Calculated properties

- Ag2CuIn (space group P3m1, #156): DFT-PBEsol lowest zone-centre optic mode frequency (negative when imaginary) 54.80 cm⁻¹
- Ag2ZnGa2S5 (space group Cm, #8), -1% equibiaxial strain in (001): DFT-r2SCAN atomic volume 20.9 A^3/atom
- AlGa3S4I4 (space group Cm, #8): DFT (LDA) ΔH_f -0.87 eV per atom
- beta-SnSe, +2% [001] uniaxial strain: HSE06@PBE calculated min. direct gap 0.736 eV [experiment: unstrained SnSe (orthorhombic (GeS-type, Pnma)): smallest direct gap 1.07 eV (single crystal, 20 K, photoreflectance)]
- W2MoS4Te2 (space group P3m1, #156): rev-vdW-DF2 unit-cell edge length a 3.277 Å, unit-cell parameter c 20.14 Å, ρ_calc 7.509 g cm⁻³, average nearest-neighbour interatomic distance 2.525 Å
- AuAgSn4 (space group R-3m, #166): DFT-PBEsol electronic DOS in a window of about ±0.4 eV centered on the Fermi energy 0.440 states/eV per atom
- Co2PtFe4 (space group I4mm, #107): DFT-r2SCAN magnetic moment 2.21 μB per atom
- CuNiO2 (space group Pmmm, #47), -0.5% [010] uniaxial strain: DFT-PBEsol atomic volume 10.1 A^3/atom
- CdHg2Zn2Te5 (space group R3m): MACE-MPA-0+D3(BJ) (machine-learned potential) (remark: without LO-TO splitting) highest-frequency Γ mode without LO–TO splitting 180 cm⁻¹
- EuPtAl2 (space group R-3m, #166): DFT-PBEsol (remark: without LO-TO splitting) highest-frequency Γ mode without LO–TO splitting 348 cm⁻¹
- Cu2CoSnS4 (space group Fmm2, #42), -1% [010] uniaxial strain: DFT-PBEsol unit-cell edge length a 7.528 Å, b-axis lattice constant 7.485 Å, unit-cell parameter c 10.54 Å, ρ_calc 4.842 g cm⁻³, average nearest-neighbour interatomic distance 2.250 Å, minimum first-shell distance around S 2.202 Å [experiment: unstrained Cu2CoSnS4 (tetragonal, I-42m): density 4.577 g/cm³ (calculated from lattice parameters, X-ray)]
- GeSn2S3Se3 (space group R3, #146): r2SCAN+rVV10 effective mass of electrons 0.37 m_0
- C6Al2Cl10N2S4 (space group P-1, #2), pressure: 4.5 GPa: r2SCAN+D3(BJ) (remark: doubtful) hole effective mass (harmonic mean over directions) 4.353 m_0
- Rh2ZnAuBi8 (space group I4/mmm, #139): DFT-PBEsol lowest zone-centre optic mode frequency (negative when imaginary) 46.76 cm⁻¹
- NiZnCl6 (space group R-3, #148), keeping the NiCuCl6 lattice: DFT-HSE06 calculated min. direct gap 1.507 eV
- Ti4FeRh (space group P4/mmm): DFT-PBEsol reflectivity R(λ = 589 nm) 64.77 %, real part of the complex refractive index at 589 nm 3.952, extinction coefficient k at 589 nm 4.511, real part of the complex refractive index at 193 nm 0.815, extinction coefficient k at 193 nm 2.426